Computed values

1. B₂BrI₅ in Pm, at 6 GPa: PET-OMat-S+D3(BJ) (machine-learned potential) (remark: without LO-TO splitting) highest-frequency Γ mode without LO–TO splitting 762 1/cm
2. In₂AlMg in I-4m2, +3% biaxial strain in the (001) plane, other dimensions held: MACE-MPA-0 (machine-learned potential) (remark: without LO-TO splitting) highest-frequency Γ mode without LO–TO splitting 163 1/cm
3. Sn₂Mg₂Sr in I4/mmm, -1.2% uniaxial strain along [110]: hybrid DFT (HSE06) (remark: without LO-TO splitting) highest-frequency Γ mode without LO–TO splitting 252 1/cm
4. MgCd5S6 in Cm: DFT (PBEsol) (remark: without LO-TO splitting) highest-frequency Γ mode without LO–TO splitting 335 1/cm
5. ScLaO₂Te in I4mm: DFT-LDA (remark: without LO-TO splitting) highest-frequency Γ mode without LO–TO splitting 486 1/cm
6. SrRu2O6 in P-31m: DFT (PBEsol) (remark: without LO-TO splitting) highest-frequency Γ mode without LO–TO splitting 652 1/cm; vs experiment: highest zone-centre phonon 632.5 cm⁻¹ (layered hexagonal, Ru honeycomb, powder, 300 K, polarized Raman)
7. Bi₂GeO₅ in Cmc2₁, +3% biaxial strain in the (001) plane, other dimensions held: DFT (r2SCAN) (remark: without LO-TO splitting) highest-frequency Γ mode without LO–TO splitting 856 1/cm
8. RbCsHOCl in P1, +1.5% biaxial strain in the (001) plane: HISS (remark: doubtful: the cell may not be fully relaxed; without LO-TO splitting) highest-frequency Γ mode without LO–TO splitting 3953 1/cm
9. Ga₂Ni₂RuCuV₂ in C222: hybrid DFT (HSE06) (remark: without LO-TO splitting) highest-frequency Γ mode without LO–TO splitting 295 1/cm
10. cesium hexafluoroosmate(V) in R-3, -1.5% uniaxial strain along [1-100]: DFT (r2SCAN) (remark: without LO-TO splitting) highest-frequency Γ mode without LO–TO splitting 675 1/cm
11. SnTiZrS₆ in P3m1, +2% uniaxial strain along [11-20], other dimensions held: r2SCAN+D3(BJ) (remark: without LO-TO splitting) highest-frequency Γ mode without LO–TO splitting 368 1/cm
12. L12 SnNi₃ in Pm-3m, +1.5% biaxial strain in the (001) plane: PET-MAD-S 1.6 (machine-learned potential) (remark: without LO-TO splitting) highest-frequency Γ mode without LO–TO splitting 248 1/cm
13. wolframite-type scandium tantalate, +1.5% biaxial strain in the (010) plane, other dimensions held: hybrid DFT (HSE06) (remark: without LO-TO splitting) highest-frequency Γ mode without LO–TO splitting 814 1/cm
14. Mg₂STe in R3m: DFT (PBEsol) (remark: without LO-TO splitting) highest-frequency Γ mode without LO–TO splitting 344 1/cm
15. CuPdPtHf in I-4m2, +1.6% biaxial strain in the (001) plane: MACE-MPA-0 (machine-learned potential) (remark: without LO-TO splitting) highest-frequency Γ mode without LO–TO splitting 163 1/cm
16. C54-titanium disilicide: MACE-MPA-0 (machine-learned potential) (remark: without LO-TO splitting) highest-frequency Γ mode without LO–TO splitting 375 1/cm
17. SbOCl₂Br in C2/m: r2SCAN+D3(BJ) (remark: without LO-TO splitting) highest-frequency Γ mode without LO–TO splitting 774 1/cm
18. Li₂KSeCl in I4mm: PET-OMAD-S (machine-learned potential) (remark: without LO-TO splitting) highest-frequency Γ mode without LO–TO splitting 416 1/cm
19. Mo₃Ta in Immm, +4.5% shear strain between [010] and [001]: EAM (force field) (remark: without LO-TO splitting) highest-frequency Γ mode without LO–TO splitting 257 1/cm
20. Rb₂TeCl₄I₂ in I4/m: DFT (PBEsol) (remark: without LO-TO splitting) highest-frequency Γ mode without LO–TO splitting 258 1/cm
21. InAu2Al in P4/mmm: DFT (PBEsol) (remark: without LO-TO splitting) highest-frequency Γ mode without LO–TO splitting 246 1/cm
22. B19 MoIr in Pmma, -3% uniaxial strain along [001]: hybrid DFT (HSE06) (remark: without LO-TO splitting) highest-frequency Γ mode without LO–TO splitting 249 1/cm
23. Y2GaGe in Amm2: DFT (PBEsol) (remark: without LO-TO splitting) highest-frequency Γ mode without LO–TO splitting 213 1/cm
24. boron phosphide in P-6m2, -3% uniaxial strain along [1-100]: DFT-LDA (remark: without LO-TO splitting) highest-frequency Γ mode without LO–TO splitting 1036 1/cm; vs experiment: unstrained BP (zinc blende, F-43m): highest zone-centre phonon 794 cm⁻¹ (300 K, Raman scattering)